Computed values

We ran LDA on sphalerite (ZnS) and found that its volume is 18.7 Å³/atom. As measured, it has a volume of 19.09 Å³/atom (diffraction). We ran PBEsol on Cd3SeTe2 (P3m1) (uniaxial strain ε = +1% along [0001]) and found that its volume is 32.4 Å³/atom. We ran rev-vdW-DF2 on CdI2-type SnSe2 (uniaxial strain ε = +1% along [1-100]) and found that its volume is 27.0 Å³/atom. In the lab, unstrained SnSe2 (P-3m1) shows a volume of 25.73 Å³/atom (diffraction). When ordered LiTa0.5Nb0.5Se3 (R3) is calculated with PW91, the volume is 22.5 Å³/atom. We ran r2SCAN+rVV10 on ZrMoS4 (P-6m2) and found that its volume is 20.2 Å³/atom. We ran PBE on Zr2As2S (P6_3/mmc) and found that its volume is 24.6 Å³/atom. When ordered BaZr0.5Ti0.5O3 (P4mm) (initialized in the P4mm phase) is calculated with PBE, the volume is 14.2 Å³/atom. We ran PBE+D3(BJ) on ordered Mo0.5W0.5Se2 (P-6m2) and found that its volume is 19.7 Å³/atom. When ordered Zr0.5Ti0.5O2 (Pc) ((010) in-plane biaxial strain of -1.2%) is calculated with CHGNet 0.3.0 (machine-learned potential), the volume is 11.3 Å³/atom. When PtAu (R-3m) is calculated with PBE, the volume is 16.6 Å³/atom. We ran PBE on Li3NbTe3S (R3m) and found that its volume is 34.6 Å³/atom. When ordered Ga4Sn0.5Ge0.5O8 (P-1) is calculated with PBEsol, the volume is 11.3 Å³/atom. We ran PBEsol on Mn3Ir3Sn2 (P4mm) and found that its volume is 14.8 Å³/atom. We ran r2SCAN on In4Al2As5Sb (Cm) ((100) in-plane biaxial strain of +1%) and found that its volume is 27.9 Å³/atom. We ran WC on HfTiNbN3 (P3m1) and found that its volume is 10.5 Å³/atom. When RbCdBr3 (Pm-3m) is calculated with r2SCAN, the volume is 33.4 Å³/atom. When Fe3Ni3O8 (Imm2) (-0.8% uniaxial strain along [001]) is calculated with PBEsol (remark: doubtful), the volume is 9.4 Å³/atom. When K2PtC2 (P-3m1) is calculated with r2SCAN, the volume is 23.7 Å³/atom. When Sn2Si5Ge7 (Imm2) (Imm2 chemical order, 48% hetero-pairs) is calculated with GFN1-xTB (tight binding), the volume is 24.2 Å³/atom. We ran PET-OMAD-S (machine-learned potential) on TiWRu2 (P4/mmm) ((001) in-plane biaxial strain of -3%) and found that its volume is 13.9 Å³/atom. When ordered SnS0.75Se0.25 (Imm2) (uniaxial strain ε = -1% along [100]) is calculated with LDA, the volume is 23.1 Å³/atom. When ordered Mg0.5Hg0.5Se (R3m) ((0001) in-plane biaxial strain of +0.8%) is calculated with MACE-MPA-0 (machine-learned potential), the volume is 29.3 Å³/atom. When alpha-PbO (P4/nmm) is calculated with r2SCAN+D3(BJ), the volume is 20.0 Å³/atom. Experimentally, it has a volume of 19.83 Å³/atom (295 K, diffraction). When tetragonal ZrOS (P4/nmm) (-1% biaxial strain in the (001) plane) is calculated with LDA, the volume is 13.0 Å³/atom. As measured, unstrained ZrOS (P213) has a volume of 15.40 Å³/atom (diffraction). When Pb3HfNb2O9 (P4/mmm) is calculated with SevenNet-l3i5 (machine-learned potential), the volume is 14.1 Å³/atom. We ran MACE-MPA-0 (machine-learned potential) on ordered Sn0.25Si0.75 (R3m) and found that its volume is 24.0 Å³/atom. When SnPbSSe (R3m) is calculated with PBE, the volume is 27.5 Å³/atom. When Sn3Si2C3 (P3m1) is calculated with PET-OMat-S (machine-learned potential), the volume is 17.7 Å³/atom. We ran SevenNet-0 (machine-learned potential) on hexagonal Gd2O2S and found that its volume is 17.4 Å³/atom. Experiment gives Gd2O2S (P-3m1) a volume of 17.12 Å³/atom (diffraction). When Zn2SSe (P3m1) is calculated with PBEsol, the volume is 20.8 Å³/atom. When CsPbCl2Br perovskite (P4/mmm) is calculated with SevenNet-l3i5 (machine-learned potential), the volume is 39.6 Å³/atom. When Pd2Au3In2Si3 (P2/m) is calculated with PBEsol, the volume is 17.5 Å³/atom.